Q: What does HSE give for Sb substituting for P (SbP) (next to 3 Nb and 3 Ta) in Nb4Ta2As3P3 [C2, no. 5] (1/9 substitution)?
A: The calculated gap between filled and empty levels is 0.000 eV.

Q: What does HSE give for Ni2PtFe6 [C2/m, no. 12] (remark: doubtful: it includes the strain energy of another functional's geometry)?
A: The formation energy is -0.12 eV per atom.

Q: What does HSE12s give for the (110) surface of TaAu4 [I4/mmm] (8.2 Å film) (remark: doubtful: it includes the strain energy of another functional's geometry)?
A: The surface energy is 1.41 J/m².

Task: estimate the r²SCAN result for RhRb3F6 [P-3m1, no. 164] (remark: doubtful).
Answer: electron effective mass 4.38 electron masses

Task: estimate the r²SCAN result for the neutral Cu vacancy (VCu) in Zn10Cu2La [P-1, no. 2] (calculated in a cell of 26 atoms).
Answer: mean outward shift of the defect site's first shell of neighbours -0.032 Å and largest shift of a host atom 0.104 Å

Q: What does rVV10 give for ZrNbSe3Te [Pm]?
A: The calculated band gap is 0.00 eV.

Task: estimate the HSE result for NbFeP [Pnma] (remark: doubtful: it includes the strain energy of another functional's geometry).
Answer: formation energy -0.58 eV per atom

Task: estimate the HSE result for the (100) face of TaGaO4 [I4_1md, no. 109] (9.8 Å thin film).
Answer: surface energy 1.06 J/m²

Q: What does r2SCAN+rVV10 give for Sc3GeS2 [P-3m1, no. 164]?
A: The density of states within about 0.4 eV of the Fermi level is 0.390 states/eV per atom.

Q: What does PET-OMat-S+D3(BJ) (machine-learned potential) give for a sheet of InSe2 [C2/m] (2 layers)?
A: The cleavage energy is 0.38 J/m².

Task: estimate the GGA-PBEsol result for the neutral Ni vacancy (VNi) in NiMo7 [Im-3m, no. 229] (calculated in a cell of 32 atoms) (remark: doubtful: the average over energy may be far from the value at the Fermi level itself, and can even change the other way).
Answer: density of states within about 0.4 eV of the Fermi level 0.874 states/eV per atom

Task: estimate the r2SCAN+D3(BJ) result for a neutral Ti-on-Pd antisite (TiPd) (site 3 of 3) in Pd3Ti2Te8Se2 [P3m1, no. 156] (calculated in a cell of 45 atoms).
Answer: mean outward shift of the defect site's first shell of neighbours 0.042 Å and largest shift of a host atom 0.316 Å

Task: estimate the HSE result for the (100) face of ZrZn2F8 [C2/m, no. 12] (9.4 Å thin film).
Answer: surface energy 0.31 J/m²

Task: estimate the OFR2 result for Se substituting for Zn (SeZn) in ilmenite-type TiZnO3 (1/8 substitution) (remark: doubtful: it includes the strain energy of another functional's geometry).
Answer: substitution energy 4.56 eV

Task: estimate the HSE06+D3(BJ) result for a neutral O interstitial in Hf2Zr2TiSe10 [P3m1] (45-atom cell).
Answer: calculated widest gap near the Fermi level 0.654 eV and calculated gap between filled and empty levels 0.654 eV

Task: estimate the HSE12s result for the (100) face of GaIr2YSi [P4/nmm, no. 129] (6.1 Å thin film).
Answer: calculated band gap 0.00 eV

Task: estimate the DFT-LDA result for IrFr3F6 [Fm-3m, no. 225].
Answer: calculated widest gap near the Fermi level 1.734 eV and calculated gap between filled and empty levels 1.734 eV

Task: estimate the HSE result for the (100) face of GaSrP [Pnma, no. 62] (10.8 Å thin film) (remark: doubtful: it includes the strain energy of another functional's geometry).
Answer: surface energy 1.03 J/m²

Q: What does HSE give for the (11-20) face of InZr4SiC2 [P-6m2, no. 187] (5.0 Å thin film)?
A: The density of states within about 0.2 eV of the Fermi level is 0.502 states/eV per atom.

Experiment gives undoped MgSe (zincblende, F-43m) a band gap of 4.0 eV.
Q: What does HSE give for Ga substituting for Mg (GaMg) in rock-salt MgSe (1/16 substitution)?
A: The calculated widest gap near the Fermi level is 0.786 eV and the calculated gap between filled and empty levels is 0.000 eV.

Task: estimate the SevenNet-l3i5 (machine-learned potential) result for MgTiIrPt [I-4m2].
Answer: lowest optical phonon at the zone centre (negative if imaginary) 88.54 cm⁻¹

Q: What does GGA-PBEsol give for Ti substituting for Cd in Cu2CdSnTe4 [I-42m] (1 in 4) (remark: doubtful)?
A: The net spin moment of the cell is 0.445 μB and the largest spin moment on one atom is 0.353 μB.

Task: estimate the optB86b-vdW result for Ni7Zn [Fm-3m].
Answer: density of states within about 0.4 eV of the Fermi level 1.322 states/eV per atom, spin polarisation near the Fermi level -43.63 % and largest spin moment on one atom 0.490 μB

Task: estimate the r²SCAN result for As substituting for N (AsN) (site 2 of 2) in Nb2CN [P-6m2, no. 187] (1/12 substitution).
Answer: substitution energy 4.38 eV

Q: What does HSE give for Cm3CdO4 [Pm-3m, no. 221] (remark: not the ground state)?
A: The magnetic moment is 2.71 μB per atom.

Task: estimate the optB88-vdW result for the (110) face of NiMg5 [P4/mmm, no. 123] (6.6 Å thin film) (remark: doubtful).
Answer: density of states within about 0.2 eV of the Fermi level 0.527 states/eV per atom

Experimentally, GeS (Pnma) has an electron affinity of 4.11 eV (photoemission ionisation energy minus band gap).
Task: estimate the HSE06@PBE result for the (11-20) face of GeS [R3m, no. 160] (7.5 Å thin film).
Answer: electron affinity 3.77 eV

Task: estimate the v2-sregTM result for the neutral Te vacancy (VTe) (next to 3 Hf) in a sheet of NbHf2Te6 (calculated in a cell of 27 atoms).
Answer: work function 4.86 eV

Q: What does GGA-PBEsol give for a (110) film of In4MgSr5 (thickness ~9 Å, Al replacing the outermost In atoms)?
A: The density of states within about 0.2 eV of the Fermi level is 0.841 states/eV per atom.

Q: What does PET-OMAD-S (machine-learned potential) give for Sb substituting for Sn (SbSn) (next to 3 Ge and 1 Si) in ordered Sn0.125Ge0.4375Si0.4375 [Pm, no. 6] (1/4 substitution)?
A: The substitution energy is 0.38 eV.

Task: estimate the r²SCAN result for a neutral Cu vacancy in BaCuGa3 [I4mm] (25-atom cell).
Answer: mean outward shift of the defect site's first shell of neighbours 0.210 Å and largest shift of a host atom 0.474 Å

Task: estimate the GGA-PBEsol result for Br substituting for Se (BrSe) in Sc4As3Se [Pm-3m, no. 221] (1/4 substitution).
Answer: substitution energy 1.03 eV